{"formula": "10H-SZn", "case": "+1% (0001) biaxial strain", "xc": "HSE06@PBE", "computed band gap Eg [eV]": 3.29, "measured": "unstrained SZn (F-43m): band gap = 3.7 eV (295 K, optical transmission)"}
{"formula": "O3Pb2Zn", "case": "nanosheet", "xc": "DFT (LDA)", "remark": "doubtful", "directional harmonic mean hole mass ⟨1/mh*⟩⁻¹ [m_e]": 0.768}